Simulation summary

With PET-OMAD-S (machine-learned potential), we obtain for Sn3GeSi8 (Cm) an isotropic shear modulus μ (Hill approximation) of 37.42 GPa and an isotropic Young's modulus in the Voigt–Reuss–Hill (VRH) scheme of 95.10 GPa.

Calculations on tetragonal WPt₃ (I4/mmm) (-2.25% biaxial strain in the (001) plane) with r²SCAN yield a density of states N(E) averaged over approximately E_F ± 0.2 eV of 0.536 states/eV per atom, a mean Fermi speed of 5.516 10⁵ m/s, a strain energy of 19.42 meV per atom and an average of the two in-plane principal stresses (tension taken as positive) of -9.938 GPa.

Calculations on monoclinic Ru₂GaP (P2₁) (-3% uniaxial strain along [001]) with GGA-PBEsol yield a volume per atom of 13.3 Å3/atom.

Experimentally, RuSi (P213) has a = 4.703 Å (FeSi type) and a density of 8.25 g/cm³ (FeSi type). Calculations on FeSi-type ruthenium monosilicide (P2₁3) with GGA-PBEsol yield a lattice parameter a of 4.695 Å, a theoretical density of 8.288 g/cm^3 and a nearest-neighbor distance averaged over all atoms of 2.386 Å.

Calculations on LaYH6O6 (P-6) (+1.2% biaxial strain in the (0001) plane) with PET-OMat-S (machine-learned potential) yield a strain energy of 0.766 meV per atom and an average of the two in-plane principal stresses (tension taken as positive) of 1.016 GPa.

With GGA-PBEsol, we obtain for VSbO2Se2 (Cmmm) a largest local magnetic moment (spin contribution) of 0.233 μB.

Calculations on hexagonal HfVN₂ (P6̄m2) with rVV10 yield a density of states N(E) averaged over approximately E_F ± 0.2 eV of 0.466 states/eV per atom.

With GGA-PBE, we obtain for rhombohedral ordered Na₀.₅Li₀.₅TaO₃ (R32) a directionally averaged hole effective mass (harmonic mean) of 2.390 mₑ.

With MACE-MPA-0 (machine-learned potential), we obtain for rhombohedral In₆WO₁₂ (R3̄) (+1.5% biaxial strain in the (0001) plane, other dimensions held) a strain energy of 5.746 meV per atom and an average of the two in-plane principal stresses (tension taken as positive) of 4.579 GPa.

Calculations on monoclinic PtWS₄ (P2/m) with vdW-DF-cx yield a formation energy per atom of -0.52 eV per atom.

With PET-OMAD-S (machine-learned potential), we obtain for trigonal InSc₃Al₂N₆ (P3m1) a volume per atom of 13.1 Å3/atom.

In experiments on unstrained Si3N4 (P63/m), the highest zone-centre phonon is 1047 cm⁻¹ (Raman). With GGA-PBEsol, we obtain for β-silicon nitride (-1.2% biaxial strain in the (0001) plane) (remark: without LO-TO splitting) a top zone-centre optical mode of 1060 cm⁻¹.

Experimentally, GaN (P63mc) has a bulk modulus of 207 GPa (wurtzite, single crystal, X-ray diffraction). Calculations on gallium nitride with GGA-PBEsol yield a bulk modulus K of 193 GPa.

As measured, C (Fd-3m) has a bulk modulus of 420 GPa (diamond, single crystal). With r²SCAN, we obtain for diamond (carbon) a bulk modulus K of 456 GPa.

Calculations on Ta2Mo2Co11Ni (Amm2) (-1.5% biaxial strain in the (001) plane) with GGA-PBE yield a magnetic moment per atom of 0.11 Bohr magnetons per atom.

With GW (G₀W₀@PBEsol), we obtain for monoclinic BaTiO₂S (Pm) (-2.4% uniaxial strain along [010]) a theoretical E_g of 3.41 eV.

With PET-OMat-S+D3(BJ) (machine-learned potential), we obtain for tetragonal ordered ZnS₀.₅Se₀.₅ (P4̄m2) (+2.4% biaxial strain in the (110) plane) a volume per atom of 21.4 Å3/atom.

With GFN1-xTB (tight binding), we obtain for orthorhombic ordered Ge₀.₅Si₂Sn₀.₅C₂ (Imm2) (+1% biaxial strain in the (001) plane) a volume per atom of 13.4 Å3/atom.

With PBE0@PBE, we obtain for rhombohedral ordered K₀.₅Li₀.₅O₄Br (R3̄m) (at 5 GPa) a theoretical minimum direct band gap of 5.797 eV.

Calculations on double perovskite LiLa₂RuO₆ (-0.75% biaxial strain in the (010) plane) with PBE+rVV10L yield a magnetic moment per atom of 0.30 Bohr magnetons per atom.

With GGA-PBE, we obtain for orthorhombic Mo₂Ru₃Ag₃ (Amm2) (remark: doubtful: it includes the strain energy of another functional's geometry) a formation energy per atom of 0.42 eV per atom.

With GGA-PBEsol, we obtain for RbMgBO3 (P63/mmc) a theoretical density of 4.036 g/cm^3, a nearest-neighbor distance averaged over all atoms of 1.746 Å, a lattice parameter a of 5.325 Å, a unit-cell edge length c of 5.648 Å and an average of the 8 shortest interatomic distances from the Rb site of 2.705 Å.

With PW91, we obtain for tetragonal ordered Hf₀.₅Ti₀.₅O₂ (P4̄2₁m) (+1% uniaxial strain along [100]) a directionally averaged hole effective mass (harmonic mean) of 2.841 mₑ.

Calculations on cubic V₆AlAs (Pm3̄) with LDA yield a theoretical E_g of 0.00 eV.

With r²SCAN, we obtain for orthorhombic ordered InCl₀.₅Br₀.₅ (Amm2) a directionally averaged hole effective mass (harmonic mean) of 0.269 mₑ.

In the lab, unstrained SnO2 (P42/mnm) shows an electron mass of 0.3 m_e (density-of-states). With GGA-PBEsol, we obtain for rutile SnO2 (P42/mnm) (+1.5% biaxial strain in the (001) plane, other dimensions held) an effective mass of electrons of 0.14 mₑ.

With HSE06@PBE, we obtain for cubic ordered AlP₀.₅As₀.₅ (F4̄3m) a theoretical E_g of 2.09 eV.

Calculations on Hg2ZnTe3 (C2) with PBE0@PBE yield a theoretical minimum direct band gap of 1.759 eV.

Calculations on B1 holmium antimonide with GGA-PBEsol yield a magnetic moment per atom of 1.88 Bohr magnetons per atom.

With PET-OMat-S (machine-learned potential), we obtain for α-Sn (Fd-3m) (+1.5% biaxial strain in the (001) plane, other dimensions held) a strain energy of 3.326 meV per atom and an average of the two in-plane principal stresses (tension taken as positive) of 0.939 GPa.

With PET-OMat-S (machine-learned potential), we obtain for orthorhombic ordered In₀.₂₅Ga₀.₇₅Sb (Amm2) a formation energy per atom of -0.12 eV per atom.

With HSE06@PBE, we obtain for orthorhombic TaNbO₅ (Pmm2) (+1% biaxial strain in the (100) plane) a theoretical minimum direct band gap of 4.514 eV.